cubic Ti2C by GFN1-xTB (tight binding) → G_VRH 80.14 GPa, Hill-averaged Young's modulus 213.0 GPa, elastic modulus C11 305.1 GPa, elastic modulus C12 159.2 GPa, elastic modulus C44 85.33 GPa
Zn2HgCdSe4 in No. 156 by Stillinger-Weber (force field) (remark: without LO-TO splitting) → highest phonon wavenumber at q = 0 (without LO–TO splitting) 321 cm⁻¹
Gd3Pt2Al2 in Pbcm by PBE+U → lattice parameter a 5.784 Å, cell length b 8.036 Å, c-axis lattice parameter 13.68 Å
S in No. 152, (0001)-plane biaxial strain: +1.5% by r²SCAN+D4 → E_strain 0.393 meV/atom, average in-plane stress (tensile positive) 0.239 GPa
ordered Ta0.25Nb0.75O2 in No. 47, (010)-plane biaxial strain: +1% by PBE → near-Fermi-level density of states (DOS, window half-width ≈ 0.4 eV) 0.485 states/eV per atom, E_strain 3.905 meV/atom, average in-plane stress (tensile positive) 5.171 GPa
AlIn2N3 in No. 119 by PBE+D3 → bulk modulus 142 GPa
Be12Co in I4/mmm, -1.5% biaxial strain in the (001) plane, other dimensions held by PBEsol → average nearest-neighbor distance 2.098 Å, distance from beryllium to the closest atom in its first coordination shell 2.035 Å, maximum first-shell bond length around beryllium 2.556 Å
Ga2AlN3 in P3m1, P3m1 order with 33% unlike pairs by PBE → relative energy vs. the P3m1 ordering with 17% heteroatomic pairs 0.832 meV/atom
anti-NiAs-type NbN by PBE (remark: doubtful: it includes the strain energy of another functional's geometry) → heat of formation -1.13 eV atom⁻¹ [expt.: NbN (phase not stated): formation enthalpy -56.2 kcal/mol (298 K)]
GeSi2 in Cm by PBEsol → direction-averaged hole mass m_h (harmonic mean) 0.172 m_e
NbHf2FeO8 in No. 35 by PET-OMat-S (machine-learned potential) (remark: without LO-TO splitting) → highest phonon wavenumber at q = 0 (without LO–TO splitting) 783 cm⁻¹
Fe2KSe3 in No. 63 by PBE (remark: doubtful) → average nearest-neighbor distance 2.554 Å, cell length b 11.82 Å [expt.: a = 9.357, b = 11.551, c = 5.627 Å (powder, on the paper's own axes)]
ordered Ta0.5Nb0.5N in No. 44 by PBEsol → volume per atom 10.6 Å³/atom
ZnSe in P63mc, on the lattice of ZnS by PBE0@PBE → computed band-gap energy 3.68 eV [expt.: unstrained ZnSe (wurtzite, P63mc): band gap 2.8 eV (0 K, direct)]
Co6MoTa in No. 123 by PBE (remark: doubtful: it includes the strain energy of another functional's geometry) → heat of formation -0.11 eV atom⁻¹
V2ZrCo2 in No. 139 by PET-OMat-S (machine-learned potential) → volume per atom 14.8 Å³/atom
GeO2 in No. 119, (100)-plane biaxial strain: +2% by LAK → computed band-gap energy 3.99 eV [expt.: unstrained GeO2 (rutile, P42/mnm): band gap 4.68 eV (10 K, optical absorption)]
PbZr2Si3 in No. 12 by PET-OMat-S (machine-learned potential) → bulk modulus 104 GPa
AlGaIn2P4 in No. 25 by PBE (remark: without LO-TO splitting) → highest phonon wavenumber at q = 0 (without LO–TO splitting) 398 cm⁻¹
Sr2TiPbO6 in P4/mmm by SevenNet-l3i5 (machine-learned potential) → elastic modulus C44 63.00 GPa
MoSTe, two-dimensional crystal, both in-plane lattice constants changed by -1% by HSE06@PBE (remark: doubtful) → electron affinity 2.96 eV
ordered In0.5Ga0.5Se in No. 156, uniaxial strain ε = -3% along [11-20] by LDA → computed band-gap energy 0.34 eV
Ga4In4S3Se5 in No. 156, applied [1-100]–[0001] shear of +6.75% by HSE06@PBE (remark: doubtful: the cell's symmetry or starting geometry may have kept it from a lower structure) → computed minimum vertical band gap 1.201 eV
AuPd in No. 166, uniaxial strain ε = +1.2% along [1-100] by PBE → volume per atom 16.8 Å³/atom